Simulation summary

HSE06 gives chalcopyrite ZnGeAs2 (space group I-42d) an average volume per atom of 22.7 A^3/atom. As measured, it has a volume of 22.40 Å³/atom (diffraction).
SevenNet-0 (machine-learned potential) gives a Re-on-Ir substitution in A15 Mo3Ir (1 in every 8 substituted) a ΔE_sub of 0.39 eV.
r2SCAN predicts that Pt substituting for Au in Ba2Au (space group I41/amd) (1 in 8) has a cell parameter a of 9.466 Å, a lattice parameter c of 13.38 Å, a mean dopant-site bond length (CN = 6) of 3.138 Å and a volumetric strain based on volume per atom of -1.197 %.
PBEsol gives Sc5TiAs6 (space group C2/m) a θD from elastic constants of 418.9 K.